Calculated properties

Task: estimate the SG4 result for monoclinic In4Al2La3 (C2/m).
Answer: computed band gap 0.00 eV

Q: What does PET-MAD-S 1.6 (machine-learned potential) give for rhombohedral Ag2CaLi2As2 (R-3m) (-0.75% uniaxial strain along [0001])?
A: The energy relative to the unstrained cell is 0.306 meV/atom and the uniaxial stress, positive in tension is -0.658 GPa.

Q: What does CHGNet 0.3.0 (machine-learned potential) give for rhombohedral FeMnBaP2O8 (R3) (remark: not the ground state)?
A: The elastic constant C44 is 18.60 GPa, the Poisson's ratio (Hill average) is 0.304, the longitudinal speed of sound in a polycrystal is 4.101 km/s, the transverse speed of sound in a polycrystal is 2.178 km/s and the elastic Debye temperature is 307.1 K.

Q: What does HSE12 give for Cu2NiAl3 (P4/mmm)?
A: The computed band gap is 0.00 eV.

Q: What does EAM (force field) give for orthorhombic PtNi (Amm2)?
A: The volume is 12.5 Å³ per atom.

Q: What does PET-MAD-S 1.6 (machine-learned potential) give for orthorhombic AlWO4 (Pmmm)?
A: The energy relative to the P21/c order is 111.7 meV/atom.

Q: What does GFN1-xTB (tight binding) give for Ti2CN (P-3m1) (P-3m1 order with 100% unlike pairs)?
A: The energy relative to the P-3m1 order with 33% unlike pairs is -2.879 meV/atom.

Q: What does BLYP give for rhombohedral CuPd (R-3m) (at 3 GPa)?
A: The computed band gap is 0.00 eV.
When CuPd (Pm-3m) at ambient pressure is measured, the band gap is 0 eV (metallic, no gap).

Task: estimate the DFT-LDA result for orthorhombic WSTe (Aem2) (on the lattice of HfSTe).
Answer: density of states within about 0.2 eV of the Fermi level 0.582 states/eV per atom

Task: estimate the HSE06 hybrid DFT result for orthorhombic TaY2N3O (Immm) (at 15 GPa).
Answer: computed band gap 1.05 eV

Task: estimate the MS0 result for hexagonal Sc3O (P6322).
Answer: density of states within about 0.2 eV of the Fermi level 1.221 states/eV per atom

Q: What does DFT (PBEsol) give for tetragonal calcium tungsten oxide (I41/a)?
A: The onset of strong absorption (10 per μm) is 4.429 eV, the reflectance at 589 nm is 15.07 %, the refractive index at 589 nm is 2.269, the extinction coefficient at 589 nm is 0.000, the refractive index at 193 nm is 2.249 and the extinction coefficient at 193 nm is 0.928.
In experiments on it, the refractive index is 1.918 (scheelite, at 589 nm).